According to PBEsol+U, γ-manganese(IV) oxide (space group C2/m) (remark: not the ground state) has a maximum local spin moment of 3.137 μB. Measurements on MnO2 (rutile, P42/mnm) find an ordered moment of 2.34 μB (for Mn, neutron scattering).
At the HSE12 level, BaFe4O7 (space group P63/m) (+2.25% uniaxial strain along [1-100], other dimensions held) (remark: not the ground state) shows a maximum local spin moment of 4.259 μB.
At the DFT-LDA level, C6H18Cr2N12 (space group R-3) (at 2 GPa) shows a maximum local spin moment of 2.913 μB.
At the MS-B86bl level, FePd3B4 (space group Pmm2) (spins up-up-down) shows a maximum local spin moment of 1.814 μB.
According to hybrid DFT (HSE06), AgMnTiS4 (space group Imma) (-3% biaxial strain in the (001) plane) has a maximum local spin moment of 3.942 μB.
At the mBEEF level, Pb2ErSbO6 (space group Fm-3m) shows a maximum local spin moment of 2.670 μB.
According to DFT (r2SCAN), Au2MnSiSe4 (space group I-42m) has a maximum local spin moment of 4.387 μB.
At the HSE06+D3(BJ) level, V4SeS3Te4 (space group Cm) shows a maximum local spin moment of 1.695 μB.